First-principles data

Q: What does SevenNet-0 (machine-learned potential) give for KLiNb₂Se₄ in P-3m1 (+1% uniaxial strain along [11-20])?
A: The volume is 21 Å^3/atom.

Q: What does PBE+U give for ReCr2O6 in P42/mnm?
A: The largest local spin magnetic moment μ_spin is 3.000 μB.
Experimentally, it has an ordered moment of 1.63 μB (for Cr, 2 K, neutron powder diffraction).

Task: estimate the DFT (LDA) result for Cs₂PtBr₃F₃ in Fmm2 (remark: doubtful: it includes the strain energy of another functional's geometry).
Answer: E_f -1.8 eV atom⁻¹

Q: What does DFT-PBEsol give for HfTi2O6 in P-3m1?
A: The density is 7.133 g cm⁻³, the mean nearest-neighbour distance is 2.043 Å, the unit-cell parameter a is 3.465 Å, the unit-cell parameter c is 8.290 Å and the avg. NN distance at the Ti site (8 neighbors) is 2.082 Å.

Q: What does TPSS give for ZrNF in P-43m (remark: doubtful: it includes the strain energy of another functional's geometry)?
A: The E_f is -2.4 eV atom⁻¹.

Task: estimate the DFT-PBE result for CdAg in Pm-3m.
Answer: elastic tensor component C44 46.15 GPa and Poisson's ratio νH in the Hill approximation 0.395

Task: estimate the DFT (LDA) result for In2PAs in P3m1.
Answer: volume 26 Å^3/atom

Q: What does GFN1-xTB (tight binding) give for wurtzite Si₀.₅Ge₀.₅ (-2.25% uniaxial strain along [1-100])?
A: The strain energy Es is 4.079 meV atom⁻¹ and the uniaxial stress (tension positive) is -2.502 GPa.

Q: What does rev-vdW-DF2 give for SnPbSTe in Pmn2₁ (-2% biaxial strain in the (010) plane)?
A: The volume is 29 Å^3/atom.

Q: What does PET-OMat-S (machine-learned potential) give for PtNiSi₂ in Pmc2₁ (+2% biaxial strain in the (010) plane)?
A: The volume is 14 Å^3/atom.

Q: What does MACE-MPA-0 (machine-learned potential) give for Ca₂ZnO₃ in Immm?
A: The incompressibility is 117 GPa.

Q: What does r²SCAN+rVV10 give for ordered In₀.₅Al₀.₅P in R3m?
A: The directionally averaged hole effective mass (harmonic mean) is 0.295 m_0.

Q: What does HSE06@PBE give for Mg2GeSnN4 in Pc (-1% biaxial strain in the (001) plane)?
A: The theoretical Eg (direct) is 2.851 eV.

Q: What does DFT-PBE give for W4MoN5 in P-6m2 (+3% uniaxial strain along [0001])?
A: The theoretical energy gap is 0.0 eV.

Task: estimate the PBE+U result for SnCr₂O₄ in Ama2.
Answer: largest local spin magnetic moment μ_spin 2.980 μB

Task: estimate the DFT-PBE result for TiAl in P-6m2 (+3% biaxial strain in the (0001) plane).
Answer: lowest ω_opt(Γ) (< 0 if imaginary) 183.0 1/cm